DFT results

Task: estimate the GLLB-SC result for Zn₂Ga₃AlO₈ in R3̄m (+1.5% biaxial strain in the (0001) plane, other dimensions held).
Answer: calculated smallest direct gap 4.855 eV

Q: What does HSEsol give for a sheet of PbI2?
A: The calculated smallest direct gap is 3.534 eV.

Q: What does PBE+D3(BJ) give for AuGaF4 in Cmmm?
A: The calculated smallest direct gap is 0.340 eV.

Task: estimate the GW (G0W0 from PBE) result for rock-salt AgCl in Fm-3m (+4.5% shear strain between [001] and [110]).
Answer: calculated smallest direct gap 4.403 eV
In the lab, unstrained AgCl (Fm-3m) shows a smallest direct gap of 5.1 eV (roughly, at an unstated temperature, from the absorption edge).

Task: estimate the revTPSS result for GeBr₄ in P2₁/c (at 1 GPa).
Answer: calculated smallest direct gap 3.173 eV

Q: What does GW (G0W0 from PBE) give for Ga₃AlO₆ in R3?
A: The calculated smallest direct gap is 5.054 eV.
As measured, Al0.5Ga1.5O3 (alloy, monoclinic beta, C2/m) has a band gap of 5.15 eV (film, XPS energy loss onset).

Q: What does r2SCAN+rVV10 give for ZnSnO3 in C2/m (+1.5% uniaxial strain along [001])?
A: The calculated smallest direct gap is 1.228 eV.
Experimentally, unstrained ZnSnO3 (R-3) has a band gap of 3.7 eV (powder, optical absorption).

Q: What does r2SCAN+D3(BJ)-ATM give for AlS in P63mc?
A: The calculated smallest direct gap is 2.782 eV.